DFT results

Q: What does DFT (LDA) give for the (11-20) surface of CdZn2S2Se in R3m (9.8 Å film)?
A: The valence band maximum below the vacuum level is 5.9 eV.

Q: What does HISS give for the Cu$_{2}$HgSiSe$_{2}$Te$_{2}$ (110) surface in No. 42 (5.9 Å thick film) (remark: doubtful: this k-mesh is coarse for a metal)?
A: The valence band maximum below the vacuum level is 6.0 eV.

Task: estimate the r2SCAN-L result for the CaTl$_{2}$Br$_{4}$ (100) surface in No. 12 (18.3 Å thick film).
Answer: valence band maximum below the vacuum level 6.2 eV

Task: estimate the hybrid DFT (HSE06) result for the (010) surface of PbSnSSe in Cm (8.5 Å film).
Answer: valence band maximum below the vacuum level 5.5 eV

Q: What does HISS+SOC give for the YAgS$_{2}$ (100) surface in No. 12 (13.0 Å thick film)?
A: The valence band maximum below the vacuum level is 5.8 eV.

Task: estimate the SG4 result for a neutral missing mercury atom in a sheet of mercuric iodide (HgI$_{2}$) (simulation box of 24 atoms) (remark: doubtful).
Answer: valence band maximum below the vacuum level 6.0 eV

Task: estimate the DFT-PBEsol result for the MgAg$_{2}$TiS$_{4}$ (100) surface in No. 82 (5.6 Å thick film).
Answer: valence band maximum below the vacuum level 5.9 eV

Q: What does PBE0@PBE give for a 2D sheet of orthorhombic germanium monosulfide in No. 62 (1-layer-thick film)?
A: The valence band maximum below the vacuum level is 5.9 eV.
In experiments on GeS (orthorhombic layered, Pnma), the ionisation energy is 5.74 eV (XPS).

Q: What does WC give for a (110)-cut slab of SrSiAs$_{2}$ (about 10 Å thick, orientation given in the ordered crystal's axes, with bismuth in place of the outermost arsenic)?
A: The valence band maximum below the vacuum level is 4.2 eV.

Task: estimate the DFT (r2SCAN) result for the (001) surface of CaTiF6 in Fm-3m (16.5 Å film).
Answer: valence band maximum below the vacuum level 9.9 eV

Q: What does DFT (LDA) give for the ordered Si$_{0.5}$Ge$_{0.5}$ (001) surface in No. 58 (7.9-Å-thick slab passivated with hydrogen)?
A: The valence band maximum below the vacuum level is 4.6 eV.

Q: What does HSEsol give for the (001) surface of RbZnI3 in C2/m (17.5 Å film)?
A: The valence band maximum below the vacuum level is 6.6 eV.

Q: What does DFT-PBEsol give for the HgZn$_{2}$S$_{3}$ (110) surface in No. 36 (7.6 Å thick film)?
A: The valence band maximum below the vacuum level is 6.0 eV.

Task: estimate the DFT (r2SCAN) result for the (110) face of gallium vanadate (GaVO$_{4}$) in No. 63 (9.2 Å thick film).
Answer: valence band maximum below the vacuum level 4.4 eV

Task: estimate the DFT (LDA) result for the α-cristobalite silica (001) surface (5.3 Å thick film).
Answer: valence band maximum below the vacuum level 8.1 eV
Experimentally, SiO2 (amorphous) has an ionisation energy of 9.4 eV.

Q: What does hybrid DFT (HSE06) give for the (11-20) surface of Mg4ZnSe5 in R3m (4.1 Å film)?
A: The valence band maximum below the vacuum level is 6.8 eV.

Q: What does r2SCAN+D3(BJ) give for the LaAgF$_{4}$ (101) surface in No. 123 (9.9 Å thick film)?
A: The valence band maximum below the vacuum level is 6.2 eV.

Task: estimate the DFT (r2SCAN) result for the FrTlCl$_{3}$ (110) surface in No. 225 (7.8 Å thick film).
Answer: valence band maximum below the vacuum level 6.8 eV

Task: estimate the DFT-PBEsol result for the (100) surface of In4AlPSb4 in Imm2 (6.7 Å film).
Answer: valence band maximum below the vacuum level 4.8 eV

Task: estimate the hybrid DFT (HSE06) result for the Cu$_{2}$ZnCl$_{4}$ (101) surface in No. 121 (14.2 Å thick film).
Answer: valence band maximum below the vacuum level 6.8 eV

Q: What does r2SCAN+D3(BJ)-ATM give for S substituting for Br in a sheet of RhBr3 (1 in 24)?
A: The valence band maximum below the vacuum level is 6.4 eV.

Q: What does DFT-PBEsol give for the ordered PbS$_{0.5}$Se$_{0.5}$ (001) surface in No. 129 (12.3 Å thick film)?
A: The valence band maximum below the vacuum level is 4.4 eV.

Q: What does DFT (LDA) give for the CdZn$_{3}$Se$_{2}$Te$_{2}$ (11$\bar{2}$0) surface in No. 156 (8.4 Å thick film)?
A: The valence band maximum below the vacuum level is 5.6 eV.

Task: estimate the r2SCAN+rVV10 result for the AgCoF$_{4}$ (010) surface in No. 65 (3.6 Å thick film) (remark: not the ground state).
Answer: valence band maximum below the vacuum level 7.4 eV

Q: What does rSCAN give for the Sc$_{2}$Zr$_{2}$O$_{7}$ (010) surface in No. 12 (13.3 Å thick film)?
A: The valence band maximum below the vacuum level is 7.1 eV.

Task: estimate the DFT (r2SCAN) result for the (001) face of layered perovskite potassium tetrafluoronickelate(II) (6.5 Å thick film) (remark: not the ground state).
Answer: valence band maximum below the vacuum level 4.4 eV

Q: What does hybrid DFT (HSE06) give for the (110) surface of Tl2HgBr4 in C2/m (8.4 Å film)?
A: The valence band maximum below the vacuum level is 6.9 eV.

Q: What does hybrid DFT (HSE06) give for the BaHfAs$_{2}$ (11$\bar{2}$0) surface in No. 194 (10.0 Å thick film)?
A: The valence band maximum below the vacuum level is 3.4 eV.

Q: What does hybrid DFT (HSE06) give for the MgHg$_{2}$Zn$_{2}$Te$_{5}$ (11$\bar{2}$0) surface in No. 160 (6.7 Å thick film)?
A: The valence band maximum below the vacuum level is 5.6 eV.

Q: What does DFT (r2SCAN) give for the (100) surface of Hg2Zn3Se5 in Imm2 (8.2 Å film)?
A: The valence band maximum below the vacuum level is 5.8 eV.

Q: What does r2SCAN+D3(BJ) give for the CdGaSbTe (11$\bar{2}$0) surface in No. 160 (6.6 Å thick film)?
A: The valence band maximum below the vacuum level is 5.2 eV.

Q: What does hybrid DFT (HSE06) give for the (010) face of gallium tantalate (GaTaO$_{4}$) in No. 33 (9.3 Å thick film)?
A: The valence band maximum below the vacuum level is 9.1 eV.